Computed values

Pd5SnAs2 [Immm], on the lattice of Ni5SnAs2
functional: r²SCAN+rVV10
theoretical bandgap energy: 0.0 eV

BaNiPb3 [I4mm], on the lattice of BaNiSn3
functional: GGA-PBEsol
D(E) averaged from about 0.2 eV below to about 0.2 eV above E_F: 0.337 states/eV per atom

CoPd4NiSn2 [Amm2]
functional: MACE-MPA-0 (machine-learned potential)
shear modulus (VRH average): 40.75 GPa
Hill-averaged Young's modulus: 111.4 GPa
Poisson's ratio ν_H in the Hill approximation: 0.367
aggregate compressional wave velocity V_P: 4.297 km s⁻¹
transverse elastic wave velocity in the polycrystal: 1.971 km s⁻¹
Debye temperature from elastic constants: 265.5 K

1T-TiTe2 [P-3m1]
functional: rev-vdW-DF2
K_0: 35 GPa
measured: bulk modulus = 28.6 GPa (1T, CdI2-type trigonal, powder, high-pressure synchrotron XRD)

V4Mo3Ru2 [P-3m1], at 4 GPa
functional: AM05
D(E) averaged from about 0.2 eV below to about 0.2 eV above E_F: 0.689 states/eV per atom

Sb3Al2P3As2 [R3m]
functional: LDA
remark: doubtful: it includes the strain energy of another functional's geometry
ΔE_f: 0.0 eV per atom

TaAg8 [I4/mmm]
functional: mTASK
D(E) averaged from about 0.2 eV below to about 0.2 eV above E_F: 0.530 states/eV per atom

CrRu2Pt6 [C2/m]
functional: MACE-MPA-0 (machine-learned potential)
remark: not the ground state
lowest zone-center optical phonon frequency (negative if imaginary): 55.90 cm⁻¹

Zr2Mn6B [Fm-3m]
functional: SevenNet-0 (machine-learned potential)
lowest zone-center optical phonon frequency (negative if imaginary): 76.58 cm⁻¹

NiRhF6 [P-31c]
functional: MACE-MPA-0 (machine-learned potential)
shear modulus (VRH average): 34.63 GPa
Hill-averaged Young's modulus: 81.11 GPa
elastic constant C11: 78.01 GPa
elastic constant C12: 16.93 GPa
elastic constant C13: 23.67 GPa
elastic constant C33: 86.66 GPa

ilmenite-type CaSnO3
functional: HSE
theoretical bandgap energy: 4.7 eV
measured: band gap = 4.4 eV (powder, optical absorption)

CdBr2, sheet
functional: r²SCAN
mean nearest-neighbour (NN) spacing: 2.798 Å
vertical height h between the lowest and highest atoms: 3.129 Å
a-axis length: 4.018 Å
average nearest-neighbor distance at the 3-coordinate Br site: 2.798 Å